Calculated properties

ScGaN2 (space group R-3m, no. 166) | DFT-PBEsol | atomic volume: 10.3 Å^3/atom
NbMnSi (space group P-62m), +3% biaxial strain in the (0001) plane | DFT (LDA) | electronic DOS in a window of about ±0.2 eV centered on the Fermi energy: 0.914 states/eV per atom | spin polarisation in the vicinity of the Fermi level: 55.96 % | maximum local spin moment: 0.535 μ_B
Zr2GeSiO8 (space group Pmmm) | DFT-PBEsol | atomic volume: 10.9 Å^3/atom
GeSi3 (space group P-4m2) | GFN1-xTB (tight binding) | bulk elastic modulus: 81 GPa
WTiSi (space group Cmcm, no. 63) | DFT (LDA) | electronic DOS in a window of about ±0.2 eV centered on the Fermi energy: 0.762 states/eV per atom
CoCu2Al2 (space group R3m, no. 160), biaxially strained by -1% in the (0001) plane | PET-OMat-S (machine-learned potential) | atomic volume: 12.9 Å^3/atom
PbNbO3 (space group Pm-3m, no. 221) | DFT-PBE | bulk elastic modulus: 179 GPa
GaAlO3 (space group R32, no. 155), at the lattice parameters of InAlO3 | DFT-PBEsol | calculated E_g^dir: 2.600 eV; vs measured: GaAlO3 (alloy, R-3c): band gap 6.45 eV (film, XPS energy-loss onset)
Cu2OS (space group P21/m) | DFT-PBEsol | formation enthalpy: -0.31 eV per atom
Cr3MnS4 (space group P2/m) | PET-OMat-S (machine-learned potential) (remark: not the ground state) | atomic volume: 15.0 Å^3/atom
Sc2BiAlO6 (space group R3, no. 146), ε_[0001] = +2%, uniaxial | DFT-PBEsol | mean strain normal to the load axis: -0.520 %
W5Mo (space group Cmmm, no. 65), ε_[100] = -2%, uniaxial | EAM (force field) | atomic volume: 15.7 Å^3/atom
CuO (space group P42/mmc) | DFT (r2SCAN) | electronic DOS in a window of about ±0.2 eV centered on the Fermi energy: 0.534 states/eV per atom | average v_F: 3.096 10⁵ m/s
Ti2SiGeO8 (space group Immm, no. 71), biaxially strained by +1% in the (001) plane | PET-MAD-S 1.6 (machine-learned potential) | atomic volume: 9.6 Å^3/atom
Si5Ge3 (space group P-43m, no. 215), biaxially strained by -1.2% in the (111) plane | PW91 | calculated E_g^dir: 0.434 eV
Hf3TiSe8, freestanding sheet, -0.5% in-plane uniaxial strain perpendicular to the shortest lattice vector | DFT-PBE | electron affinity (EA): 5.23 eV
TiV4Si3 (space group I4/mcm), +2.4% biaxial strain in the (001) plane, other dimensions held | MACE-MPA-0 (machine-learned potential) | total energy per atom referenced to zero strain: 22.19 meV per atom | average in-plane normal stress (+ tensile, − compressive): 10.34 GPa
InAlNSb (space group R3m, no. 160) | DFT (LDA) | electronic DOS in a window of about ±0.2 eV centered on the Fermi energy: 0.263 states/eV per atom
HgCd3S2Te2 (space group P3m1, no. 156) | PET-OMat-S (machine-learned potential) | bulk elastic modulus: 41 GPa
YSc3O6 (space group R3, no. 146), ε_[0001] = +1.6%, uniaxial | DFT-PBEsol | mean strain normal to the load axis: -0.244 %
HfNb3O8 (space group C222, no. 21) | LAK (remark: doubtful: it includes the strain energy of another functional's geometry) | formation enthalpy: -2.87 eV per atom
hexagonal LiO (space group P63/mmc), -1.5% biaxial strain in the (0001) plane | DFT-PBEsol | atomic volume: 7.8 Å^3/atom; vs measured: unstrained LiO (P63/mmc): volume 8.37 Å³/atom (diffraction)
Mn6IrNiN2 (space group P4/mmm, no. 123) | DFT-PBEsol | atomic volume: 10.1 Å^3/atom
In2GaAs3 (space group P6_3mc, no. 186) | DFT-PBE | atomic volume: 27.7 Å^3/atom